Calculated properties

## HfTa2TiSi4 (R3m)
MACE-MPA-0 (machine-learned potential) results
B_0: 121 GPa

## In3GaN4 (Pm)
GFN1-xTB (tight binding) results
B_0: 82 GPa

## B2 CoAl
DFT-PBEsol results
B_0: 194 GPa
experiment: bulk modulus = 162 GPa

## ScGaN2 (P4/mmm), on the lattice of ScInN2
PET-OMAD-S (machine-learned potential) results
B_0: 108 GPa

## SnGeSi2O8 (Cmmm)
DFT-PBE results
B_0: 227 GPa

## IrCu (Pm-3m)
PET-OMAD-S (machine-learned potential) results
B_0: 247 GPa

## calcite-type InBO3
DFT-PBEsol results
B_0: 166 GPa
experiment: bulk modulus = 158 GPa (synchrotron powder XRD in a diamond anvil cell at room temperature)

## pyrite-type SnO2 (Pa-3)
rigid-ion Morse (force field) results
B_0: 230 GPa
experiment: bulk modulus = 252 GPa (powder, multi-anvil X-ray diffraction)

## Ti (Fm-3m)
DFT-r2SCAN results
B_0: 114 GPa
experiment: Ti (α (hcp), P63/mmc): bulk modulus = 105.1 GPa

## In4Te2SeS (P3m1)
PBE+D3(BJ) results
B_0: 27 GPa

## Ga2AlAs3 (I-4m2)
GFN1-xTB (tight binding) results
B_0: 59 GPa

## ZrGe (Fm-3m)
DFT (LDA) results
B_0: 126 GPa

## Cd6SSe4Te (P3m1)
PET-OMat-S (machine-learned potential) results
B_0: 43 GPa

## Si3CO8 (C2)
DFT-PBEsol results
B_0: 32 GPa

## CdZn4S5 (R3m)
DFT-PBEsol results
B_0: 88 GPa

## SnSi5Ge6 (P3m1)
SevenNet-l3i5 (machine-learned potential) results
B_0: 68 GPa

## Sr2AlNbO6 (P4/mmm)
MACE-MPA-0 (machine-learned potential) results
B_0: 158 GPa

## K2Be2AsSb (P-6m2)
PET-MAD-S 1.6 (machine-learned potential) results
B_0: 37 GPa

## Hg3SSe2 (I-4m2), on the lattice of Cd3SSe2
DFT-PBE results
B_0: 53 GPa

## post-perovskite CaRuO3
DFT-PBEsol results
B_0: 178 GPa

## CuO (P42/mmc)
DFT (LDA) results
B_0: 189 GPa

## Ga2TeS (R-3m)
DFT-PBE results
B_0: 54 GPa

## wurtzite GaN (P63mc)
CHGNet 0.3.0 (machine-learned potential) results
B_0: 232 GPa
experiment: bulk modulus = 210 GPa (hexagonal, Voigt average of measured single-crystal stiffnesses)

## Ge3Si3N8 (R-3m)
SevenNet-0 (machine-learned potential) results
B_0: 267 GPa